DFT results

LaYO₄ (P1, No. 1) | DFT (PBEsol) | longitudinal speed of sound in a polycrystal 5.549 km/s | transverse speed of sound in a polycrystal 2.991 km/s | elastic Debye temperature 413.9 K
TaNbAsP₃ (P1, No. 1) | HSE06 hybrid DFT | energy of mixing from TaNbAs4 and TaNbP4 in the Cm structure 7.676 meV/atom
Ga₃Sb₃Te₄Se₂ (P-1, No. 2) | MACE-MPA-0 (machine-learned potential) (remark: without LO-TO splitting) | highest zone-center phonon frequency 128 cm-1
Ba₄PBiO (I4mm, No. 107), applied [100]–[001] shear of +1.5% | HSE06 hybrid DFT | computed band gap 1.12 eV
GeSb₂Te₄ (R3m, No. 160) | r²SCAN+rVV10 | lowest optical phonon at the zone centre (negative if imaginary) 35.44 cm⁻¹
Mg₂ZnC₃N₆ (C2/m, No. 12), pressure: 16 GPa | r2SCAN meta-GGA (remark: without LO-TO splitting) | highest zone-center phonon frequency 2212 cm-1
InAlAsBi (P222₁, No. 17), in the InAlAsSb lattice | LC-ωPBE+SOC | computed band gap 3.97 eV
LuCuO₂ (P6₃/mmc, No. 194), (10-10) in-plane biaxial strain of -1.5%, no out-of-plane cell relaxation | r²SCAN+D3(BJ)-ATM | computed smallest direct gap 3.007 eV
CuSiO₃ (Pmma, No. 51) | PBEsol+SOC (remark: not the ground state) | net magnetic moment 0.20 μB/atom
Ga₂In₅As₂Sb₅ (R3m, No. 160) | MACE-MPA-0 (machine-learned potential) | volume 32.5 Å³/atom
GaAl₅N₆ (P31m, No. 157) | DFT (PBEsol) | mean electron effective mass 0.29 m_e
Au₂S (Pn-3m, No. 224), pressure: 4 GPa | M05-2X | computed band gap 5.13 eV
hcp Ru (P63/mmc), +2% uniaxial strain along [1-100] | EAM (force field) (remark: without LO-TO splitting) | highest zone-center phonon frequency 338 cm-1
Y₂ZnAl (Imm2, No. 44) | vdW-DF3-opt1 | volume 22.3 Å³/atom
CaHfO3 (C2/m) | r2SCAN meta-GGA | static dielectric constant 12.2
Mg₂In₂O₅ (R3m, No. 160), under uniaxial strain of +1.5% in the [0001] direction | r²SCAN+D3(BJ) | computed band gap 2.02 eV
HfCu3S4 (P-43m) | vdW-DF2 | volume 24.4 Å³/atom
B2 CoFe, (110) in-plane biaxial strain of +2.4%, no out-of-plane cell relaxation | r2SCAN meta-GGA (remark: without LO-TO splitting) | highest zone-center phonon frequency 268 cm-1
Al₅P₄Sb (I-4, No. 82) | DFT (PBEsol) | transverse speed of sound in a polycrystal 3.798 km/s | elastic Debye temperature 449.9 K
VZn₂ (P6/mmm, No. 191) | DFT (PBEsol) (remark: not the ground state; doubtful) | elastic constant C13 70.66 GPa | elastic constant C33 258.5 GPa | elastic constant C44 98.23 GPa | Drude plasma energy (mean over directions) 2.739 eV | Drude plasma energy (in the basal plane) 1.761 eV | Drude plasma energy (along c) 4.037 eV
CaH₄O₂Br₂ (C2/m, No. 12) | vdW-DF-cx (remark: without LO-TO splitting) | highest zone-center phonon frequency 3334 cm-1
Sn2GeSi2 (R-3m) | TPSS | density of states within about 0.2 eV of the Fermi level 0.110 states/eV per atom
Bi₄Sb₂Se₃ (P-3m1, No. 164), in the Bi₄As₂Se₃ lattice | PET-MAD-S 1.6+D3(BJ) (machine-learned potential) (remark: without LO-TO splitting) | highest zone-center phonon frequency 173 cm-1
PbBi2ZrO6 (R3) | r2SCAN meta-GGA | hole mass (harmonic mean over directions) 0.904 m_e
Ga₅P₂Sb₃ (I-4m2, No. 119), in the Al₅P₂Sb₃ lattice | HISS | computed band gap 1.06 eV; vs measured: GaP0.40Sb0.60 (alloy, zinc blende, F-43m): band gap = 1.04 eV (film, 300 K, spectroscopic ellipsometry)
Si₂CN₄ (Aea2, No. 41), (001) biaxial strain, ε = -0.5% | SCAN0 | computed band gap 6.89 eV
NaLiO₂ (P6₃/mmc, No. 194) | DFT (PBEsol) | static dielectric constant 6.5
Pd₂GaSi (P4/mmm, No. 123) | HSE06 hybrid DFT | density of states within about 0.2 eV of the Fermi level 0.247 states/eV per atom | mean Fermi velocity 9.820 10⁵ m/s
Mg₄ZnO₅ (R-3m, No. 166) | SCAN | mean electron effective mass 0.41 m_e
LaPt₄Ag (P-6m2, No. 187) | SG4 | density of states within about 0.2 eV of the Fermi level 0.716 states/eV per atom
Ca₂Au₃Ga (Cm, No. 8) | r2SCAN meta-GGA | volume 21.8 Å³/atom
VIrO₄ (Cmmm, No. 65) | AM05 | net magnetic moment 0.11 μB/atom